First-principles data

According to GW (G0W0 from PBE), TaNbO5 [Pm] (under uniaxial strain of -2.25% in the [100] direction) has a calculated E_g of 2.93 eV. At the DFT-PBE level, CsInPb2F6 [R3] shows a single-crystal elastic constant C33 of 20.77 GPa, a single-crystal elastic constant C44 of 12.24 GPa, a Poisson's ratio (Voigt–Reuss–Hill average) of 0.307, a polycrystalline longitudinal elastic wave velocity v_l of 2.411 km s⁻¹, an isotropic aggregate V_S of 1.271 km s⁻¹ and a Debye characteristic temperature from elastic data of 148.7 K. According to DFT-PBE, rock-salt LaP [Fm-3m] (+3% biaxial strain in the (001) plane) has a calculated E_g of 0.00 eV. According to EDIP (force field), BC8 Si ((001) plane strained biaxially by +2%) (remark: without LO-TO splitting) has a highest optical phonon frequency at Γ of 563 cm^-1. As measured, unstrained Si (diamond cubic, Fd-3m) has a highest zone-centre phonon of 520 cm⁻¹ (single crystal, micro-Raman). According to DFT-r2SCAN, CoNiAu2Sn4 [C2/m] ((001) plane strained biaxially by -3%) has an a-axis length of 12.36 Å, a lattice parameter b of 3.997 Å, a unit-cell parameter c of 7.310 Å, a volumetric mass density of 10.78 g/cm3, a mean nearest-neighbor separation of 2.573 Å and a shortest center-to-vertex distance in the Co coordination polyhedron of 2.562 Å. According to DFT-PBE, TlAlZr2O6 [Amm2] has a mean atomic volume of 18.5 Å^3/atom. According to PET-MAD-S 1.6+D3(BJ) (machine-learned potential), AlBNAs [P-6m2] has a mean atomic volume of 15.9 Å^3/atom. At the DFT-PBEsol level, hcp Ir [P63/mmc] shows a volumetric mass density of 22.62 g/cm3, a mean nearest-neighbor separation of 2.705 Å, an a-axis length of 2.720 Å, a unit-cell parameter c of 4.404 Å and a mean distance between the iridium site and the 12 closest atoms of 2.712 Å. Measurements on Ir (fcc, Fm-3m) find a density of 22.5 g/cm³ (293 K). At the DFT-PBE level, hexagonal WSi2 [P6_222] (-3.6% biaxial (0001) strain at constant perpendicular cell length) shows a strain energy E_s of 64.61 meV/atom and an average in-plane stress (tensile positive) of -22.82 GPa. At the DFT-PBE level, HfZr3O8 [I-42m] ((110) plane strained biaxially by -1.6%) shows an out-of-plane strain normal to (110) of 1.269 %. At the DFT-PBEsol level, VNBr [Cmmm] (P = 6 GPa) shows a density of electronic states g(E) within roughly 0.2 eV on either side of the Fermi level of 0.468 states/eV per atom, a DOS spin polarization near E_F of 53.84 % and a highest spin moment of any atom of 0.858 μ_B. According to revTPSS, SiSn [C222] has a density of electronic states g(E) within roughly 0.4 eV on either side of the Fermi level of 0.428 states/eV per atom.